Calculated properties

With HSE06, we obtain for KNaLaNbO5 (P4/nmm) a theoretical direct band gap of 5.147 eV. With LDA+U, we obtain for a (10-10) slab of SrNiO3 (P6_3mc) (13.9 Å slab) a theoretical direct band gap of 1.643 eV. Calculations on a (010) slab of Cs2Se (Fdd2) (19.2 Å slab) with HISS yield a theoretical direct band gap of 2.797 eV. With HSE06, we obtain for the (100) surface of PtGaS (P21) (11.0 Å film) a theoretical direct band gap of 0.805 eV. With HSEsol, we obtain for a (001) film of ScSe2 (about 10 Å thick, with Te for the outermost Se) a theoretical direct band gap of 1.280 eV. Calculations on a (100) slab of LaSe2 (Immm) (8.6 Å slab) with PBEsol yield a theoretical direct band gap of 0.823 eV. With HSE06, we obtain for a (010) slab of SnZrS3 (Pnma) (3.7 Å slab) a theoretical direct band gap of 2.896 eV. Experimentally, bulk SnZrS3 (Pnma) has a band gap of 1.21 eV (powder, optical measurement). Calculations on an isolated sheet of Hf3S5Te (P31m) (1L) with rVV10 yield a theoretical direct band gap of 1.417 eV.